First-principles data

We ran PET-OMat-S (machine-learned potential) on CuInAsCl (space group I2_12_12_1) and found that its lowest optical phonon at the zone centre (negative if imaginary) is 27.32 cm⁻¹.
We ran DFT-PBEsol on Al2PAs (space group P3m1) and found that its volume is 21.7 Å³/atom.
We ran DFT-PBEsol on CdZnTe2 (space group P-4m2) and found that its theoretical band gap is 0.86 eV.
We ran LAK on InGa2As2Bi (space group P3m1) (on the lattice of InGa2Sb2Bi) and found that its density of states within about 0.2 eV of the Fermi level is 0.066 states/eV per atom.
When LuGa3 (space group Pm-3m) (+1.5% uniaxial strain along [111]) is calculated with PET-OMat-S (machine-learned potential) (remark: without LO-TO splitting), the highest zone-center phonon frequency is 170 cm-1.
When wurtzite BeTe (space group P63mc) is calculated with DFT-PBEsol, the lowest optical phonon at the zone centre (negative if imaginary) is 65.63 cm⁻¹, the mean electronic relative permittivity is 7.493, the long-wavelength refractive index (mean over directions) is 2.737 and the birefringence (extraordinary less ordinary index) is 0.040. Measurements on BeTe (F-43m) find a refractive index of 2.65 (at 589 nm). Measurements on BeTe (zinc blende, F-43m) find an electronic permittivity of 7 (298 K, infrared reflection).
We ran rVV10 on Ge2Sc2Te5 (space group P-3m1) (-1.2% biaxial strain in the (0001) plane) (remark: without LO-TO splitting) and found that its highest zone-center phonon frequency is 234 cm-1.
We ran WC on B1 scandium nitride and found that its volume is 11.2 Å³/atom. In the lab, it shows a volume of 10.94 Å³/atom (diffraction).
When iron telluride (space group F-43m) is calculated with DFT-PBEsol (remark: not the ground state), the theoretical band gap is 0.00 eV.
When InBiC3N6 (space group R3c) is calculated with HSE06@PBE, the theoretical smallest direct gap is 3.637 eV.
We ran LAK on InSc3O6 (space group Cm) and found that its mean electron effective mass is 0.63 m_e.
When Sc3GaN4 (space group P4/mmm) (+3.6% shear strain between [100] and [001]) is calculated with DFT-PBE, the theoretical band gap is 0.16 eV.
When FePdAgIn (space group F-43m) (at 4 GPa) is calculated with AM05, the net magnetic moment is 0.78 μB/atom.
We ran PET-OMat-S (machine-learned potential) on MgCo4S6 (space group R-3) and found that its elastic constant C44 is 56.94 GPa, its Poisson's ratio (Hill average) is 0.286, its longitudinal speed of sound in a polycrystal is 6.316 km/s, its transverse speed of sound in a polycrystal is 3.457 km/s and its elastic Debye temperature is 474.7 K.
When Hf2Zr3TaN6 (space group P3m1) (-4.5% biaxial strain in the (0001) plane) is calculated with DFT (r2SCAN), the lattice constant a is 2.986 Å, the lattice constant c is 16.87 Å, the density is 11.42 g/cm³, the mean distance to the nearest neighbour is 2.205 Å, the shortest distance from N to its first shell of neighbours is 2.181 Å and the longest distance from N to its first shell of neighbours is 2.283 Å.
When HfSn3S2Se6 (space group P3m1) (+1.6% biaxial strain in the (0001) plane, other dimensions held) is calculated with PBE+D3(BJ), the mean distance to the nearest neighbour is 2.686 Å, the shortest distance from Sn to its first shell of neighbours is 2.636 Å and the longest distance from Sn to its first shell of neighbours is 2.730 Å.
When TiTa3O8 (space group P2/m) is calculated with DFT-PBE, the density of states within about 0.4 eV of the Fermi level is 0.441 states/eV per atom, the spin polarisation near the Fermi level is 18.44 % and the largest spin moment on one atom is 0.477 μB.
When InAlN2 (space group P-6m2) is calculated with SCAN, the hole mass (harmonic mean over directions) is 0.594 m_e.
When lithium bismuthate (space group R-3c) is calculated with GW (G0W0@PBE), the theoretical smallest direct gap is 1.257 eV. In experiments on LiBiO3 (Pccn), the optical gap is 1.8 eV (diffuse reflectance).
When InGa2P3 (space group Cm) (+2.25% uniaxial strain along [100], other dimensions held) is calculated with DFT-PBEsol, the hole mass (harmonic mean over directions) is 0.211 m_e, the energy relative to the unstrained cell is 4.519 meV/atom and the uniaxial stress, positive in tension is 3.047 GPa.
We ran PBE+D3 on rocksalt lanthanum monotelluride and found that its volume is 33.3 Å³/atom. Experiment gives LaTe (Fm-3m) a volume of 32.91 Å³/atom (diffraction).
We ran revPBE on ZnSiBi2 (space group R3m) and found that its density of states within about 0.2 eV of the Fermi level is 0.260 states/eV per atom and its mean Fermi velocity is 4.852 10⁵ m/s.
When BaCrO2 (space group P4/mmm) (-2% biaxial strain in the (001) plane) is calculated with PET-OMat-S (machine-learned potential), the energy relative to the unstrained cell is 11.12 meV/atom and the mean in-plane stress, positive in tension is -5.505 GPa.
We ran DFT (r2SCAN) on TaVMoO8 (space group Cm) (+2% uniaxial strain along [001]) and found that its hole mass (harmonic mean over directions) is 2.453 m_e, its energy relative to the unstrained cell is 1.805 meV/atom and its uniaxial stress, positive in tension is 2.031 GPa.